Simulation summary

Q: What does r2SCAN give for YSc2InN4 in I-4m2 (+1.5% biaxial strain in the (001) plane)?
A: The lowest optical phonon at the zone centre (negative if imaginary) is 107.8 cm⁻¹.

Task: estimate the PBE result for V2CrCo3Ga2 in Pn-3m.
Answer: lattice constant a 5.783 Å

Q: What does PBE+D3(BJ) give for In3P2As in P3m1?
A: The bulk modulus is 61 GPa.

Q: What does PBE give for Ca2LaFeO6 in R-3 (-1.2% biaxial strain in the (0001) plane)?
A: The lattice constant a is 5.799 Å, the lattice constant c is 13.71 Å, the density is 4.629 g/cm³, the mean distance to the nearest neighbour is 2.021 Å, the shortest distance from Fe to its first shell of neighbours is 1.881 Å and the longest distance from Fe to its first shell of neighbours is 1.881 Å.

Q: What does PBEsol give for LaTl2 in P6_3/mmc?
A: The density is 10.63 g/cm³, the mean distance to the nearest neighbour is 3.148 Å, the lattice constant a is 5.179 Å, the lattice constant c is 7.364 Å and the mean distance from the La site to its 14 nearest neighbours is 3.539 Å.

Task: estimate the SevenNet-l3i5 (machine-learned potential) result for Pb2ZrNbO6 in P4/mmm (+3% uniaxial strain along [110]).
Answer: energy relative to the unstrained cell 5.432 meV/atom and uniaxial stress, positive in tension 4.085 GPa

Task: estimate the r2SCAN result for InGa2As3 in P3m1.
Answer: elastic Debye temperature 302.7 K

Q: What does SevenNet-0 (machine-learned potential) give for MgZn2O3 in Cmc2_1 (-2% uniaxial strain along [010])?
A: The energy relative to the unstrained cell is 1.740 meV/atom and the uniaxial stress, positive in tension is -2.218 GPa.

Task: estimate the TPSS result for Lu3InN in Pm-3m (on the lattice of Pr3InN).
Answer: density of states within about 0.2 eV of the Fermi level 0.436 states/eV per atom

Q: What does AM05 give for CdBe2Te3 in C222 (remark: doubtful: it includes the strain energy of another functional's geometry)?
A: The energy of formation is -0.1 eV per atom.

Task: estimate the rev-vdW-DF2 result for ordered MoS0.25Se1.75 in Pm (-0.75% biaxial strain in the (001) plane).
Answer: hole mass (harmonic mean over directions) 1.048 m_e, energy relative to the unstrained cell 1.706 meV/atom and mean in-plane stress, positive in tension -1.688 GPa

Task: estimate the PBE result for In3PAs2 in Imm2.
Answer: volume 29 Å³ per atom

Q: What does MACE-MPA-0+D3(BJ) (machine-learned potential) give for wurtzite CdSe in P6_3mc (+3% uniaxial strain along [11-20]) (remark: without LO-TO splitting)?
A: The top optical phonon is 174 cm⁻¹.

Task: estimate the PBEsol result for Sn7Si5 in P3m1 (-3% biaxial strain in the (0001) plane).
Answer: volume 27 Å³ per atom

Q: What does PBE+D3(BJ) give for ordered AlSb0.5P0.5 in P-6m2?
A: The volume is 24 Å³ per atom.

Task: estimate the PBE result for a 2D form of ZrSnS4.
Answer: ionization potential 6.5 eV

Task: estimate the rev-vdW-DF2 result for ordered Ge0.5Sn0.5O in P4/nmm.
Answer: computed smallest direct gap 0.864 eV

Task: estimate the PBE result for Hf2TiNbN4 in R3m (+2% biaxial strain in the (0001) plane, other dimensions held).
Answer: density of states within about 0.2 eV of the Fermi level 0.406 states/eV per atom

Q: What does WC give for fluorite TiO2 in Fm-3m (remark: doubtful: it includes the strain energy of another functional's geometry)?
A: The energy relative to the rutile structure is 226.4 meV/atom.

Task: estimate the PW91+U result for MnNiF4 in Cmmm (-2.4% uniaxial strain along [100]).
Answer: net moment 0.5 μB per atom

Q: What does PBE+D3(BJ) give for ordered TaS0.5Se1.5 in R3m (-3% biaxial strain in the (0001) plane)?
A: The lattice constant a is 6.588 Å, the lattice constant c is 18.80 Å, the density is 8.895 g/cm³, the mean distance to the nearest neighbour is 2.518 Å, the shortest distance from S to its first shell of neighbours is 2.446 Å and the longest distance from S to its first shell of neighbours is 2.448 Å.

Q: What does PBEsol give for YCd3 in Fm-3m (at 1 GPa)?
A: The density of states within about 0.2 eV of the Fermi level is 0.319 states/eV per atom and the mean Fermi velocity is 8.429 10⁵ m/s.

Q: What does SevenNet-0 (machine-learned potential) give for ordered Sn0.625Si0.375 in P1 (-0.8% biaxial strain in the (001) plane)?
A: The energy relative to the unstrained cell is 0.658 meV/atom and the mean in-plane stress, positive in tension is -0.474 GPa.

Q: What does PBEsol give for ZrCu in P4/nmm (on the lattice of ZrAg)?
A: The resistivity times mean free path, ρλ (in the basal plane) is 10.36 10⁻¹⁶ Ω m² and the resistivity times mean free path, ρλ (along c) is 16.64 10⁻¹⁶ Ω m².

Q: What does LDA give for ordered W0.25Mo0.75C in P6_3/mmc (+2.4% biaxial strain in the (0001) plane)?
A: The volume is 11 Å³ per atom.

Q: What does PET-MAD-S 1.6 (machine-learned potential) give for WS3 in P4/nmm?
A: The shear modulus (Hill average) is 23.56 GPa, the Young's modulus (Hill average) is 59.96 GPa, the elastic constant C11 is 136.4 GPa, the elastic constant C12 is 85.33 GPa, the elastic constant C13 is 16.21 GPa and the elastic constant C33 is 29.65 GPa.

Task: estimate the PBE result for KLaSn2O6 in Pmm2.
Answer: shear modulus (Hill average) 78.80 GPa, Young's modulus (Hill average) 196.3 GPa, Poisson's ratio (Hill average) 0.245, longitudinal speed of sound in a polycrystal 6.173 km/s and transverse speed of sound in a polycrystal 3.585 km/s

Task: estimate the PBE result for Sr2ZrTiO6 in P4mm (remark: doubtful: it includes the strain energy of another functional's geometry).
Answer: energy of formation -3.2 eV per atom

Q: What does PBEsol give for CoCd3O4 in Pm?
A: The mean distance from the Cd site to its 4 nearest neighbours is 2.195 Å.

Task: estimate the LDA result for chalcopyrite CdSiAs2 in I-42d (remark: without LO-TO splitting).
Answer: top optical phonon 388 cm⁻¹

Task: estimate the r2SCAN result for In2AlSb3 in I-4m2 (-0.5% biaxial strain in the (001) plane).
Answer: lattice constant a 4.524 Å, lattice constant c 19.37 Å, density 5.209 g/cm³, mean distance to the nearest neighbour 2.758 Å, shortest distance from Al to its first shell of neighbours 2.701 Å and longest distance from Al to its first shell of neighbours 2.701 Å

Task: estimate the vdW-DF2 result for BaSnO3 in Imma.
Answer: computed smallest direct gap 0.400 eV
As measured, BaSnO3 (cubic perovskite, Pm-3m) has a smallest direct gap of 3.1 eV (single crystal, optical transmission).